Calculated properties

Calculations on Sc3Pd2Al2Ga2 (Pm) with HSE06 yield a volume of 17.7 Å^3/atom.
Calculations on V4AuSiB2 (Amm2) with PBEsol yield a volume of 12.0 Å^3/atom.
With r²SCAN, we obtain for Y2AlCo2Ir (C2/m) a volume of 16.5 Å^3/atom.
Calculations on CsRbK2PdPtTe4 (P1) with PBEsol yield a volume of 33.9 Å^3/atom.
Calculations on BaN3Cl (P2_1/m) with r²SCAN yield a volume of 19.4 Å^3/atom.
Calculations on Cd2HgSeTe2 (Cmc2_1) with r²SCAN yield a volume of 33.2 Å^3/atom.
Calculations on Ta2Nb2Cr3 (P3m1) with PBEsol yield a volume of 15.1 Å^3/atom.
Calculations on Ti2V2Ir (I4/mmm) with SevenNet-l3i5 (machine-learned potential) yield a volume of 14.7 Å^3/atom.
With rigid-ion Morse (force field), we obtain for distrontium silicate (P2_1/m) a volume of 15.7 Å^3/atom.
Calculations on Ti3TaCu2 (P4/mmm) with PBEsol yield a volume of 15.0 Å^3/atom.
With r²SCAN, we obtain for vanadium metal (Pm-3n) a volume of 13.5 Å^3/atom. In the lab, V (Im-3m) shows a volume of 13.85 Å³/atom (300 K, diffraction).
With HSE06, we obtain for La2CoPdC (P4/mmm) a volume of 20.2 Å^3/atom.
Calculations on Ca4Ag4Bi3Sb (Pm) with r²SCAN+D3(BJ)-ATM yield a volume of 25.7 Å^3/atom.
Calculations on RbLiSnBr6 (P312) with r²SCAN yield a volume of 35.6 Å^3/atom.
Calculations on Mo2VSe5Te (Cm) with r²SCAN+D3(BJ) yield a volume of 21.3 Å^3/atom.
With PBEsol, we obtain for La4N2O3 (C2/m) a volume of 18.8 Å^3/atom.